Calculated properties

With vdW-DF, we obtain for CdHgZn2S4 (space group Cm, no. 8) (external pressure of 3 GPa) a V/N of 24 Å^3/atom. With PBE, we obtain for MnCoC2O6 (space group R-3, no. 148) a V/N of 10 Å^3/atom. With LDA, we obtain for PtNiGeSi (space group P21) (-1.5% uniaxial strain along [100]) a V/N of 14 Å^3/atom. Calculations on AlGa3N3As (space group Cm, no. 8) with PBEsol yield a V/N of 14 Å^3/atom. Calculations on Co2NiCu (space group Pmm2, no. 25) with MACE-MPA-0 (machine-learned potential) yield a V/N of 11 Å^3/atom. With PET-OMat-S (machine-learned potential), we obtain for Ta4Nb2N3 (space group Cm, no. 8) (-1% isotropic strain within the (001) plane) a V/N of 13 Å^3/atom. Calculations on rock-salt TiN (space group Fm-3m) (+0.75% biaxial strain in the (001) plane) with PBE+D3(BJ)-ATM yield a V/N of 9 Å^3/atom. Experimentally, unstrained TiN (Fm-3m) has a volume of 9.51 Å³/atom (diffraction). Calculations on InGaAs2 (space group Cm, no. 8) (Cm atomic arrangement with 56% mixed pairs) with PBEsol yield a V/N of 25 Å^3/atom.